λ-MnO2 (-2.25% equibiaxial strain in (001)) was studied in PBEsol, where its largest spin moment on one atom equals 2.795 μB, its energy relative to the unstrained cell equals 6.971 meV/atom and its mean in-plane stress, positive in tension equals -4.396 GPa. When unstrained MnO2 (P42/mnm) is measured, the ordered moment is 2.34 μB (for Mn).
orthorhombic HfZrMnSi4 in Cmcm was studied in PBE, where its largest spin moment on one atom equals 2.000 μB.
Within PBEsol, EuGaAl3 in I-4m2 (-2% biaxial strain in the (001) plane) is found to have a largest spin moment on one atom of 6.538 μB, an energy relative to the unstrained cell of 4.557 meV/atom and a mean in-plane stress, positive in tension of -1.697 GPa.
Within PBEsol, CdMn2SnO6 in P-3m1 is found to have a largest spin moment on one atom of 2.877 μB.
orthorhombic Na2Li3MnO4 in Aea2 was studied in PBE+U, where its largest spin moment on one atom equals 3.770 μB.
Within PBE, rhombohedral YMnO3 in R3 (remark: not the ground state) is found to have a largest spin moment on one atom of 4.106 μB. When YMnO3 (hexagonal, P63cm) is measured, the ordered moment is 3.3 μB (for Mn, 10 K, neutron powder diffraction).
trigonal Sc5FeN6 in P-3m1 was studied in r²SCAN, where its largest spin moment on one atom equals 1.081 μB.
Within HSE06, rhombohedral Mn3PO7 in R3m is found to have a largest spin moment on one atom of 3.251 μB.